Computed values

At the PBE+D3(BJ) level, the point defect $\mathrm{P_{Te}}$ in 1T-TiTe$_2$ (site fraction 1/18) shows a cell length a of 3.684 Å, a length of lattice vector c of 6.325 Å, an avg. dopant–NN distance (3 neighbors) of 2.410 Å and a volume change per atom of -1.450 %.
According to PET-OMat-S (machine-learned potential), YScN$_2$ (No. 123) has a volume per atom of 13 Å^3/atom.
According to SevenNet-0 (machine-learned potential), the (100) face of TiVGe$_2$Si$_2$ (No. 5) (d$_{slab}$ = 4.2 Å) has a specific surface energy of 1.1 J/m^2.
According to MACE-MPA-0 (machine-learned potential), the (11$\bar{2}$0) face of RbLuSe$_2$ (No. 166) (d$_{slab}$ = 8.3 Å) has a specific surface energy of 0.5 J/m^2.
According to DFT (r2SCAN), Cs$_2$LiGaH$_4$F$_2$ (No. 12) (remark: doubtful) has a hole conductivity effective mass (directional harmonic mean) of 1.077 mₑ.
At the DFT (LDA) level, the (11-20) surface of VMoN2 (P63/mmc) (4.2 Å film) shows a DOS within ~0.2 eV of E$_F$ of 0.759 states/eV per atom.
At the DFT (PBEsol) level, the (110) face of GeSiO$_4$ (No. 109) (d$_{slab}$ = 4.3 Å) shows a conduction band minimum below the vacuum level of 5.5 eV.
At the hybrid DFT (HSE06) level, a sheet of GeTe shows a conduction band minimum below the vacuum level of 3.2 eV.
According to DFT (LDA), the (110) face of Mn$_2$CoNi (No. 123) (d$_{slab}$ = 8.1 Å) has a calculated electronic band gap of 0.0 eV.
According to DFT (r2SCAN), the point defect $\mathrm{As_{In}}^{0}$ in CuPt-ordered InGaAs$_2$ (No. 160) (28-atom supercell) (remark: doubtful) has a cell spin magnetic moment of 0.249 μB and a largest local spin magnetic moment μ$_{spin}$ of 0.055 μB.
At the PET-OMAD-S+D3(BJ) (machine-learned potential) level, an isolated sheet of BiSbSTe$_2$ (No. 160) (2-layer stack) shows a cleavage energy of 0.7 J/m^2.
According to DFT (LDA), Zr$_3$CN (No. 161) (remark: doubtful: it includes the strain energy of another functional's geometry) has a formation energy from the elements of -1.2 eV/atom.
At the PET-OMat-S (machine-learned potential) level, a neutral As vacancy (next to 1 Al and 3 In) in In3AlAs4 (Pmm2) (32-atom cell, from the pure elements) shows an E$_{form}$ of 2.4 eV.
At the DFT (LDA) level, 1T-SnSSe (remark: doubtful: it includes the strain energy of another functional's geometry) shows a formation energy from the elements of -0.4 eV/atom.
At the PBE+D3(BJ) level, an isolated sheet of Mo$_2$S$_3$Se (No. 10) (2-layer stack) shows an average distance from each atom to its closest neighbor of 2.419 Å, a vertical distance between the top and bottom atoms of 9.424 Å and an average layer-to-layer distance of 6.235 Å.
At the DFT (r2SCAN) level, O substituting for N (site 3 of 4) in Si2GeN4 (P21/m) (1 in 16) (remark: doubtful: it includes the strain energy of another functional's geometry) shows a substitution energy of 0.2 eV.
According to DFT (PBEsol), Sc substituting for Zr (site 1 of 2) in Zr2TaNbN4 (Pmm2) (25% Sc) has a DOS within ~0.4 eV of E$_F$ of 0.339 states/eV per atom.
According to DFT (PBEsol), the (11$\bar{2}$0) face of Ti$_4$CN$_3$ (No. 166) (d$_{slab}$ = 7.5 Å) has a specific surface energy of 3.2 J/m^2.
At the SevenNet-0 (machine-learned potential) level, a neutral Se vacancy in ZnHgSeTe (Pmm2) (under +0.5% of biaxial strain in the (100) plane ({100} on the underlying tetragonal axes), 32-atom cell, from the pure elements) shows an E$_{form}$ of 1.6 eV.
According to DFT (PBEsol), the (11$\bar{2}$0) face of MnCo (No. 187) (d$_{slab}$ = 7.3 Å) (remark: doubtful) has a specific surface energy of 3.8 J/m^2.
According to DFT (LDA), an isolated sheet of CdCl$_2$ (No. 166) (4-layer stack) has a calculated minimum direct energy gap of 3.433 eV. As measured, bulk CdCl2 (R-3m) has a band gap of 6.4 eV (single crystal, near-normal-incidence reflectance).
At the WC level, the (001) surface of gamma-TiCu (P4/nmm) (11.7 Å film) shows a DOS within ~0.2 eV of E$_F$ of 1.106 states/eV per atom.
According to rev-vdW-DF2, a thin film exposing the (11$\bar{2}$0) face of HfWC (approximately 8 Å thick) has a DOS within ~0.2 eV of E$_F$ of 0.711 states/eV per atom.
At the DFT (PBE) level, the (111) face of antifluorite Li$_2$S (No. 225) (d$_{slab}$ = 6.6 Å) shows an average distance from each atom to its closest neighbor of 2.443 Å, a z$_{max}$ − z$_{min}$ of the slab's atomic positions of 4.648 Å and a shortest nearest-neighbor distance of 2.425 Å.